First-principles data

* Ga₄SnSb₂Te [I-4]: r²SCAN+rVV10 pressure coefficient of the mean refractive index -74.05 10⁻³ per GPa, stress-optical constant C_max 25.64 per TPa, maximum acousto-optic figure of merit M2 for longitudinal waves 304.02 10⁻¹⁵ s³/kg, maximum Brillouin figure of merit n⁷p²/(ρv) 17019 10⁻⁹ m² s/kg
* Li2CdI4 [I-42m], (101) surface: r²SCAN+rVV10 VBM depth below vacuum 6.75 eV
* sulvanite Cu₃NbSe₄ [P-43m]: HSE06 calculated band-gap energy 2.17 eV; vs measured: band gap = 2.17 eV (powder, diffuse reflectance edge)
* K₂Ti₁₂O₂₅ [P1]: HSE06 ion-clamped dielectric constant 4.44, lowest Γ-point optical vibrational wavenumber 54 cm-1, maximum phonon frequency ω_max at Γ (with NAC) 1006 cm-1
* BaV₃O₈ [P2₁/m], temperature: 300, grain: 50, mass of: Ba, mass: 20.0: Boltzmann equation in r²SCAN+U, with Ba's mass set to 20 (remark: without scattering by spins) average lattice thermal conductivity at 300 K (BTE, r2SCAN+U) with the atomic mass of one element changed 1.55 W/m-K, lattice thermal conductivity along the most conductive direction at 300 K from the Boltzmann transport equation (r2SCAN+U, atomic mass of one element changed) 2.23 W/m-K, lattice thermal conductivity along the least conductive direction at 300 K (BTE, r2SCAN+U, atomic mass of one element modified) 0.99 W/m-K, ratio of highest to lowest directional lattice thermal conductivity at 300 K from the Boltzmann transport equation with r2SCAN+U and a modified atomic mass for one element 2.26, average isotopically pure lattice thermal conductivity at 300 K (BTE, r2SCAN+U, atomic mass of one element modified) 1.55 W/m-K, lattice thermal conductivity along the a axis at 300 K from the Boltzmann transport equation using r²SCAN+U, with the mass of one element altered 1.44 W/m-K
* CuBC₄N₄ [P-43m]: r²SCAN+rVV10 ΔEf 0.22 eV per atom
* LuMoO₄ [P-1]: r²SCAN, at 300 K with vibrations phonon-corrected volume V at 300 K from the r2SCAN meta-GGA 12.60 Å³/atom
* SmAlO₃ perovskite: harmonic phonons in HSE06 (as a correction to r²SCAN's) average phonon frequency (HSE06) 392.4 cm-1, harmonic ZPVE at the HSE06 level 73.0 meV/atom, HSE06-calculated lowest vibrational frequency among modes that double the unit cell (negative for an unstable mode) 77 cm-1, HSE06 phonon cutoff frequency ω_max 760 cm-1
* Na₂MgSnS₄ [P2/m]: HSE06 wavenumber of the strongest Raman band above 50 cm⁻¹ at the HSE06 level 314 cm-1, dS/dΩ of the strongest Raman line with ω > 50 cm⁻¹ (HSE06) 1158.9 10⁻⁹ per cm and steradian, HSE06 differential Raman cross section per unit volume summed over all non-LO lines above 50 cm⁻¹ 1400.2 10⁻⁹ per cm and steradian, fraction of the total integrated Raman intensity in the strongest peak (HSE06) 83 %, HSE06 maximum zone-center phonon frequency without the non-analytical term correction 332 cm-1
* Li₂Co(CO₃)₂ [Fdd2]: r²SCAN+U largest atom-resolved magnetic moment 2.59 μ_B, saturation magnetization 0.00 T, energetic preference for ferromagnetism over the lowest-lying alternative ordering -1 meV per magnetic atom
* Sr5Sn2As6 [Pbam]: r²SCAN+rVV10, quasi-harmonic to first order direction-averaged linear expansion coefficient αL(300 K) computed with the r2SCAN functional 13.3 ppm/°C, average linear thermal expansion coefficient from 300 to 1000 K calculated with r2SCAN 13.7 ppm/°C, r2SCAN Grüneisen parameter γ at 300 K 1.28, r2SCAN thermal pressure coefficient at 300 K 1.78 MPa/K
* ordered CdTe₀.₂₅Se₀.₇₅ [P-43m], carriers: electrons: PBEsol, with HSE06's band energies electron mobility along the highest-mobility axis (full matrix elements) 1100 cm²/(V s), weighted electron mobility μ(m*_DOS/me)^(3/2) 40 cm²/(V s), electron transport relaxation time τe 74 fs, n-type Seebeck coefficient magnitude predicted by that model for 10¹⁸ carriers/cm³ 200 μV/K, relative contribution of acoustic phonons to the resistivity for conduction electrons, to the nearest 5 per cent 0.00 %, HSE06 electron DOS effective mass 0.11 m_e
* Tl₂Nb₃Se₆ [R32]: G₀W₀@r²SCAN reduction in band dispersion at EF by G₀W₀ corrections to r²SCAN -2 %, G0W0 occupied bandwidth (r2SCAN starting point) 8.29 eV, quasiparticle renormalization factor Z at EF from G₀W₀ on top of r²SCAN 0.649
* O3-LiTiS₂: r²SCAN+rVV10 (remark: the magnetic order is undecided) largest atom-resolved magnetic moment 0.72 μ_B, saturation magnetization 0.17 T, magnitude of the spin polarisation P at the Fermi energy 59 %, energetic preference for ferromagnetism over the lowest-lying alternative ordering 0.0 meV per magnetic atom
* Sc₃Ti₂N₄ [C2/m], (001) surface plane: r2SCAN WF 3.77 eV
* orthorhombic ZnAs: r2SCAN theoretical density 6.00 g/cm^3, energy relative to the most stable decomposition products 23 meV/atom, crystal binding energy relative to isolated atoms 2.37 eV per atom
* Gd2W4O15 [P21/c]: Boltzmann equation in r²SCAN+U (remark: without scattering by spins) ratio of maximum to minimum directional lattice thermal conductivity at 300 K from the Boltzmann transport equation with r2SCAN+U 1.53, smallest principal value of the lattice thermal conductivity tensor at 300 K from the Boltzmann transport equation with r²SCAN+U 0.78 W/m-K, isotropically averaged lattice contribution to the thermal conductivity at 300 K (DFT+U, r2SCAN functional) 1.01 W/m-K
* 1T-MoS₂: r²SCAN+rVV10 net magnetic moment μ 0.00 μB per atom
* Ta2Al4C5 [R-3m], start: PBEsol: G₀W₀@PBEsol excited-electron lifetime at 2 eV from one-shot GW on top of PBEsol 7.1 fs, electron inelastic mean free path at 2 eV (G0W0 on top of PBEsol) 3.2 nm, hole lifetime at 2 eV (G0W0 on PBEsol) 8.1 fs, hole inelastic mean free path at 2 eV (G0W0 on top of PBEsol) 2.9 nm, electron inelastic mean free path at 5 eV (G0W0 on top of PBEsol) 1.6 nm
* Cd2Sn2AsP3 [C2]: HSE06 calculated band-gap energy 0.92 eV
* NbPt6Ga [P4/mmm]: r2SCAN calculated band-gap energy 0.00 eV
* TmTaGe [P4/nmm]: r2SCAN (remark: 4f moments left out) net magnetic moment μ 0.21 μB per atom
* MgHgZn2S4 [I-4]: HSE06 calculated Eg (direct) 2.60 eV
* Ga₂Si₂O₇ [P2₁/c]: harmonic phonons in HSE06 (as a correction to r²SCAN's) HSE06 rms displacement of O along one axis at 298 K 0.081 Å, phonon band centre ωav of O at the HSE06 level 527 cm-1
* cubic SrCl₂: HSE06 calculated band-gap energy 6.65 eV; vs measured: band gap = 7.5 eV
* Sr6ScGa(BO3)6 [R-3]: r²SCANh ΔEf -3.06 eV per atom
* Sc₂GeI₂ [R-3m]: r²SCAN+D4 elastic shear modulus 17 GPa, modulus of elasticity 42 GPa
* TiMo [Cmmm]: r2SCAN elastic shear modulus 42 GPa, modulus of elasticity 117 GPa
* PaRhAl₅ [P4/mmm], (312) surface plane: r2SCAN WF 3.76 eV
* ordered Hg₀.₂Cd₀.₈S [R3m], temperature: 300: HSE06 largest eigenvalue of the κl tensor at 300 K (HSE06 + BTE) 5.10 W/m-K, isotopically pure mean κL at 300 K (HSE06, BTE) 4.40 W/m-K, four-phonon scattering fraction for heat-carrying phonons at 300 K (BTE, HSE06) 29.9 %, phonon mean-free-path at a normalised accumulated thermal conductivity of 0.5 at 300 K (Peierls–Boltzmann equation, HSE06) 39.3 nm, lattice thermal conductivity κa at 300 K (Boltzmann transport, HSE06 hybrid functional) 5.10 W/m-K, phononic thermal conductivity κph parallel to the crystallographic b axis at 300 K from the BTE at the HSE06 level 5.10 W/m-K
* γ-MoC [P-6m2]: r²SCAN+rVV10 principal plasma energy ratio ħω_p,mid/ħω_p,max 1, solar absorptance of a flat surface 52 %, visible light transmission (VLT) at 10 nm film thickness 20 %, localized surface plasmon resonance quality factor −ε1/ε2 at 633 nm 0.00, spectral reflectance at 633 nm 47 %, reflectance difference between polarizations at 633 nm 7 points
* InSbTe3 [R3m], (01-18) surface: r²SCAN+rVV10 surface energy γ 0.34 J m⁻²